Computed values

Experimentally, BaTi(BO3)2 (R-3) has a volume of 11.92 Å³/atom (diffraction). Within r²SCAN+rVV10, barium titanium borate [R-3c] is found to have a volume of 11.9 Å³/atom.

Within r²SCAN+U, Cr2GeO5 [Pmmn] (remark: the magnetic order is undecided) is found to have a net moment of 0.00 μB/atom.

Within DFT-r2SCAN, Nb12CrGa5C6 [P-62m] is found to have a volume of 14.5 Å³/atom.

Within DFT-r2SCAN, AlGe [Cmcm] is found to have an energy of formation of 0.02 eV/atom.

LiPbNdIrO6 [P2_1] was studied in DFT-r2SCAN (remark: 4f levels left out), where its computed band gap equals 0.37 eV.

Y4C6N2(N2)3(CN2)6 [P1] was studied in r²SCAN+rVV10, where its computed band gap equals 0.00 eV.

TiTc3O12 [Im-3m] was studied in DFT-r2SCAN, where its energy of formation equals -1.64 eV/atom.

The (100) surface of PtHg [P4/mmm] was studied in DFT-r2SCAN, where its work function equals 4.40 eV.

Within DFT-r2SCAN, GaHfN [Pmn2_1] is found to have a net moment of 0.00 μB/atom.

MnRuO4 [I4_1md] was studied in DFT-r2SCAN, where its density equals 6.16 g/cm³, its energy above competing phases equals 4 meV/atom and its cohesive energy equals 5.08 eV/atom.

LiFeGe [P2_1/m] was studied in DFT-r2SCAN, where its shear modulus equals 40 GPa and its Young's modulus equals 98 GPa.

Li10MnVO7 [P3m1] was studied in r²SCAN+U, where its volume equals 8.5 Å³/atom.

Within DFT-r2SCAN, Hf3WN6 [I212121] (no spin) is found to have an energy of formation of -1.45 eV/atom.

Within PBEsol+DMFT at 600 K with a fixed double counting, SrCoRh [P4/nmm] (double counting: fixed, bands: pbesol, kelvin: 600) is found to have a magnetic ions' share of the states at the poorer edge of the gap by DMFT, taken as 0 if there is no gap or a wide band sets it of 0.00 %.

V2AuGe [P4] was studied in DFT-r2SCAN, where its volume equals 15.2 Å³/atom.

Within DFT-r2SCAN, ReIrAl4 [F222] is found to have an energy of formation of -0.67 eV/atom.

SrAl3Ge2 [P-6m2] was studied in DFT-r2SCAN, where its volume equals 23.2 Å³/atom.

Mo2CoNiPt3 [P6_3/mmc] was studied in DFT-r2SCAN, where its energy of formation equals -0.02 eV/atom.

α-SrCr2O4 was studied in r²SCAN+U, where its bulk modulus equals 135 GPa.

Ti2SnO5 [P-3] was studied in r²SCAN+rVV10, where its energy of formation equals -2.86 eV/atom.

KCo3Os4O12 [Im-3] was studied in DFT-r2SCAN, where its energy of formation equals -1.13 eV/atom.

Experimentally, CaCuO2 (P4/mmm) has a band gap of 1.5 eV. Within DFT-HSE06, CaCuO2 [Cmmm] is found to have a computed band gap of 2.91 eV.

Within r²SCAN+rVV10, Zn2ZrS4 [P3m1] is found to have a net moment of 0.00 μB/atom.

Within r²SCAN+rVV10, SrCaThTe4 [P2/m] is found to have a volume of 38.6 Å³/atom.